First-principles data

We ran rSCAN on Mn₂CoIn (F4̄3m, cubic) (+3.6% biaxial strain in the (001) plane) (remark: doubtful) and found that its N(E) within ~0.2 eV of EF is 0.403 states/eV per atom, its average band velocity magnitude at EF is 3.100 10⁵ m/s, its spin polarization around the Fermi energy is 30.52 % and its max. atomic spin moment ms is 3.500 μB. We ran PBEsol+D3 on Li₂S (P6₃/mmc, hexagonal) and found that its volume per atom is 15.1 Å^3/atom. In the lab, Li2S (Fm-3m) shows a volume of 15.62 Å³/atom (diffraction). When MgSnBi2 (Pmmn) is calculated with DFT (r2SCAN), the D_calc is 8.011 g/cc, the nearest-neighbor distance averaged over all atoms is 3.097 Å, the cell length a is 3.468 Å, the lattice parameter b is 6.188 Å, the unit cell dimension c is 10.84 Å and the average distance from the Mg site to its 8 nearest neighbors is 3.216 Å. When D022 VPd₃ (I4/mmm, tetragonal) is calculated with optPBE-vdW (remark: not the ground state), the net magnetic moment μ is 0.17 μB/atom. We ran DFT (PBEsol) on MnCo₃Ga₂ (P3̄m1, trigonal) and found that its N(E) within ~0.4 eV of EF is 0.651 states/eV per atom and its max. atomic spin moment ms is 2.798 μB. We ran PET-OMAD-S (machine-learned potential) on MgHg₂Be₂Te₅ (R3m, rhombohedral) and found that its volume per atom is 29.1 Å^3/atom. We ran vdW-DF on Sc₃Pt₂Ga (Immm, orthorhombic) and found that its N(E) within ~0.2 eV of EF is 0.551 states/eV per atom. When AgZn₂ScSe₄ (Pm, monoclinic) is calculated with PET-OMat-S (machine-learned potential), the polycrystalline shear modulus in the Voigt-Reuss-Hill approximation is 14.39 GPa, the Hill Young's modulus EH is 39.27 GPa, the νH is 0.365, the polycrystalline longitudinal elastic wave velocity vl is 3.749 km s⁻¹, the shear sound speed (polycrystalline) is 1.730 km s⁻¹ and the ΘD (elastic) is 196.1 K. We ran Tersoff (force field) on zincite (ZnO) (+1.2% biaxial strain in the (10-10) plane) and found that its strain energy Es is 2.324 meV per atom and its average in-plane stress (tensile positive) is 2.690 GPa. When Nb₃VO₈F₄ (Pmm2, orthorhombic) (on the lattice of TaNb3O8F4) is calculated with GW (G₀W₀@r2SCAN), the calculated min. direct gap is 3.056 eV. We ran HSE12s on PdIn₂ (I4/mcm, tetragonal) (remark: without LO-TO splitting) and found that its highest phonon wavenumber at q = 0 (without LO–TO splitting) is 190 1/cm. We ran hybrid DFT (HSE06) on Zr₃Nb₃Ir₂ (Pmm2, orthorhombic) and found that its enthalpy of formation is -0.50 eV per atom. When KrF₃ (P2₁/c, monoclinic) is calculated with HISS+SOC, the calculated min. direct gap is 5.147 eV. We ran DFT (PBEsol) on Ti₅CrMn₆ (Immm, orthorhombic) (+3% uniaxial strain along [010]) and found that its volume per atom is 12.5 Å^3/atom. We ran PET-OMAD-S+D3(BJ) (machine-learned potential) on ScPS₄ (P1̄, triclinic) (-2.25% biaxial strain in the (001) plane) and found that its strain energy Es is 6.359 meV per atom and its average in-plane stress (tensile positive) is -2.373 GPa. We ran MACE-MPA-0 (machine-learned potential) on Ti₄AsSb₂Bi (P2/m, monoclinic) and found that its enthalpy of formation is -0.37 eV per atom.